{"compound": "InNTi₂ MAX phase (10-10)", "method": "r²SCAN", "surface energy [J/m²]": 1.49}
{"compound": "cubic Al₃Co₄Ga", "space_group": "Im-3m, #229", "method": "r²SCAN", "volume [Å³ per atom]": 11.4}
{"compound": "ilmenite-type GeMnO₃", "measured": "ordered moment = 4.6 μB (for Mn, 4.2 K, time-of-flight neutron powder diffraction)", "method": "r2SCAN+U+rVV10", "site magnetic moment (max.) [μ_B]": 4.15, "saturation magnetization [T]": 0.00, "energy of the lowest non-ferromagnetic order relative to the ferromagnetic state [meV per magnetic atom]": -42.9}
{"compound": "Li2Zr5N6", "space_group": "R-3m", "method": "r²SCAN", "volume [Å³ per atom]": 11.3}
{"compound": "rhombohedral In₃₁NbSe₃₂ (01-12)", "space_group": "R3m, #160", "method": "r2SCAN+rVV10", "remark": "may be polar", "surface energy [J/m²]": 0.46}
{"compound": "trigonal Dy₄O₅Se", "space_group": "P-3m1, #164", "method": "r²SCAN", "shear modulus [GPa]": 60, "tensile modulus [GPa]": 158}
{"compound": "PdRuSbTe3", "space_group": "P21", "method": "r2SCAN+rVV10", "shear modulus [GPa]": 48, "tensile modulus [GPa]": 124}
{"compound": "tetragonal GaMnPdRh (101)", "space_group": "I-4m2, #119", "method": "r²SCAN", "surface energy [J/m²]": 1.84}